Simulation summary

[optPBE-vdW] γ-TiCu (space group P4/nmm), Mn-on-Ti substitution, 1 in 16: DOS within ~0.4 eV of E_F = 0.669 states/eV per atom, spin polarisation in the vicinity of the Fermi level = 6.49 %, total magnetic moment per cell = 2.284 Bohr magnetons, maximum atom-resolved spin moment = 2.935 Bohr magnetons
[r2SCAN] tetragonal Ni₄Si (space group I4/m), Zn-on-Ni substitution, 25% Zn: c lattice constant = 3.893 Å, average distance from the dopant site to its 12 nearest neighbors = 2.556 Å, volumetric strain based on volume per atom = 5.816 %
[PBEsol] corundum-type Mg₄Nb₂O₉ (remark: doubtful): hole eff. mass (directional harmonic avg.) = 2.772 m₀
[PBEsol] rhombohedral Zr₂AuAl₃ (space group R3̄m), neutral Al-on-Au antisite defect, 48-atom cell: DOS within ~0.4 eV of E_F = 0.685 states/eV per atom
[HSE12s] Y4InS2 (space group P21/m), Sn substituting for In, 1 in 4: DOS within ~0.4 eV of E_F = 0.524 states/eV per atom
[r²SCAN+rVV10] CaMnReO8 (space group Cm): volume per atom = 14.7 Å3/atom
[r2SCAN] (101̄0) hexagonal Y₃MnAl₃Ge₂ surface (space group P6̄2m), 11.9 Å film (remark: not the ground state): DOS within ~0.2 eV of E_F = 0.401 states/eV per atom, spin polarisation in the vicinity of the Fermi level = -50.57 %, maximum atom-resolved spin moment = 3.258 Bohr magnetons
[AM05] HfInSe2 (space group R3m), neutral Se vacancy (site 1 of 2), 28-atom cell: DOS within ~0.4 eV of E_F = 0.453 states/eV per atom
[GAM] hexagonal ZrFeSb (space group P6₃mc): magnetization M = 0.50 μ_B/atom
[HSE06] monoclinic SrBiAs (space group C2/c), Ba-on-Sr substitution, 1 in 10 (remark: doubtful): DOS within ~0.4 eV of E_F = 0.267 states/eV per atom
[HSE06] tetragonal Ba₂F₂BrI (space group P4mm), neutral vacant Br site, 24-atom cell: calculated largest energy gap near the Fermi level = 3.976 eV, calculated gap between the highest occupied and lowest unoccupied levels = 0.870 eV, total magnetic moment per cell = 1 Bohr magnetons, maximum atom-resolved spin moment = 0.019 Bohr magnetons
[LDA] monoclinic InGa₂B₂As₅ (space group Cm), neutral vacant As site (site 1 of 5), 30-atom cell, from the pure elements (remark: doubtful: it includes the strain energy of another functional's geometry): E_f = 0.81 eV
[BLYP] tetragonal Fe₃O₄ (iron(II,III) oxide) (space group I4₁/amd), Re-on-Fe substitution (6-fold site), 1 in 12 (remark: doubtful: it includes the strain energy of another functional's geometry): energy of substitution = -0.76 eV
[HSE06] (010) orthorhombic Cd₂HgSe₂Te surface (space group Imm2), 11.1 Å film: calculated smallest direct gap = 1.485 eV
[HSE06+D3(BJ)] ZnSnO3 (space group R3m): calculated smallest direct gap = 0.233 eV [measured: ZnSnO3 (R-3): band gap 3.7 eV (powder, optical absorption)]
[HISS+SOC] monoclinic Ga₄Se₃S (space group C2/m), sheet, 1 layer (remark: doubtful): electron affinity = 3.38 eV
[vdW-DF-cx] (010) monoclinic Ga₂AlP₃ surface (space group Cc), 5.8 Å film (remark: doubtful: it includes the strain energy of another functional's geometry): surface energy = 1.12 J/m²
[PET-MAD-S 1.6 (machine-learned potential)] LaNi6Ge4 (space group P-6m2), neutral Ge vacancy (10-fold site), 33-atom cell, from the pure elements: E_f = 1.82 eV
[LDA] Ti2MnIn (space group P4/mmm) (remark: doubtful: it includes the strain energy of another functional's geometry): formation energy per atom = -0.29 eV per atom
[r2SCAN] SnSi3C2Ge2 (space group Fmm2), neutral Si vacancy (site 1 of 2), 32-atom cell: average outward movement of the atoms coordinating the defect site = 0.527 Å, displacement d_max of the most displaced host atom = 0.533 Å
[r2SCAN] monoclinic Hf₃Ni₂Si₄ (space group C2/m), Ge-on-Si substitution (3-fold site), 1 in 12: energy of substitution = 0.62 eV
[optB86b-vdW] monoclinic Ga₂AlPAs₂ (space group C2), Pb-on-Ga substitution (next to 3 As and 1 P), 1 in 12 (remark: doubtful: it includes the strain energy of another functional's geometry): energy of substitution = 1.94 eV
[optPBE-vdW] tetragonal YRuZn₂ (space group I4/mmm), neutral vacant Ru site, 32-atom cell: DOS within ~0.4 eV of E_F = 0.414 states/eV per atom
[LDA] (010) orthorhombic NbPtSi surface (space group Pnma), 9.5 Å film (remark: doubtful: it includes the strain energy of another functional's geometry): surface energy = 2.69 J/m²
[MACE-MPA-0 (machine-learned potential)] tetragonal MgZr₄Cu (space group P4/mmm): bulk modulus K = 69 GPa
[r²SCAN0] cubic CsRbTe (space group F4̄3m): calculated largest energy gap near the Fermi level = 3.406 eV, calculated gap between the highest occupied and lowest unoccupied levels = 3.406 eV
[SCAN] trigonal HfWNbC₃ (space group P3m1): DOS within ~0.4 eV of E_F = 0.325 states/eV per atom
[HSE06] (100) tetragonal V₂WSi₂ surface (space group P4/mbm), 12.9 Å film: WF = 4.70 eV
[rev-vdW-DF2] (001) tetragonal Cd₄SnS₅ surface (space group I4/mmm), 13.6 Å film (remark: doubtful: it includes the strain energy of another functional's geometry): surface energy = 0.53 J/m²
[LDA] (111) L12 zirconium trialuminide surface (space group Pm3̄m), 7.1 Å film: DOS within ~0.2 eV of E_F = 0.493 states/eV per atom
[PBEsol] monoclinic Rh₁₅Ir₂Pt₁₉ (space group Cm), close pair: DOS within ~0.4 eV of E_F = 1.508 states/eV per atom, energy of the pair relative to the two isolated defects = -0.080 eV
[r²SCAN-L] triclinic Zr₂Pd₃Te₁₀ (space group P1̄), neutral vacant Te site (site 5 of 5), 30-atom cell, from the pure elements (remark: doubtful: it includes the strain energy of another functional's geometry): E_f = 1.16 eV